| compound | space group | system | theory | remark | result | experiment |
|---|---|---|---|---|---|---|
| K3LiNb4O12 | R3m | - | DFT-PBEsol | - | mean electron mass 0.76 electron masses | - |
| HfZrS3Te | - | sheet | DFT-r2SCAN | - | electron affinity 5.06 eV | - |
| EuAgAs | P63/mmc | - | SCAN | - | largest spin moment on one atom 6.639 μB | - |
| TaNb3PN3 | Pm | O on the N site (O(N)) (site 2 of 3), 1 out of 12 | WC | - | density of states within about 0.4 eV of the Fermi level 0.161 states/eV per atom | - |
| NaAgSc2Te4 | P4/mmm | I on the Te site (I(Te)) (next to 2 Ag and 4 Sc), 1 out of 16 | DFT-PBE | - | density of states within about 0.4 eV of the Fermi level 0.312 states/eV per atom | - |
| BaSrF4(11-20) | R-3m | 8.6 Å thick layer | DFT-PBE | - | surface energy 0.41 J/m² | - |
| WGe2(110) | I4/mmm | 7.0 Å thick layer | DFT-PBEsol | - | surface energy 1.92 J/m² | - |
| CaHgGeSe3 | P-6 | Al on the Ge site (Al(Ge)), 1 out of 6 | optB88-vdW | doubtful: it includes the strain energy of another functional's geometry | substitution energy -1.77 eV | - |
| HfSnO4 | P-4m2 | - | DFT-PBEsol | - | mean electron mass 0.29 electron masses | - |
| HfOs | Pm-3m | - | DFT-r2SCAN | doubtful: it includes the strain energy of another functional's geometry | energy of formation -0.76 eV per atom | formation enthalpy -93.4 kJ/mol |
| SnC | P63mc | N on the C site (N(C)) (site 2 of 3), 1 out of 24 | revPBE | doubtful: it includes the strain energy of another functional's geometry | substitution energy -0.20 eV | - |
| MgCd2Zn2Te5 | R3m | - | DFT-PBEsol | - | energy of formation -0.46 eV per atom | - |
| NiCu2Zn | P4/mmm | - | DFT-PBE | - | lattice constant a 3.601 Å; lattice constant c 3.706 Å | a = 3.635, c = 3.635 Å (diffraction) |
| ZrTiC(11-20) | R3m | 4.8 Å thick layer | DFT-PBEsol | - | calculated band gap 0.00 eV | - |
| C | R-3 | (10-11) surface, 4.0 Å film, hydrogen-capped | r²SCAN+D3(BJ)-ATM | - | ionization potential 4.74 eV | - |
| Ni2PAs | C2/m | neutral vacant Ni site (Va(Ni)) (next to 2 As, 2 Ni and 4 P), simulation box of 32 atoms | DFT-r2SCAN | - | density of states within about 0.4 eV of the Fermi level 0.446 states/eV per atom | - |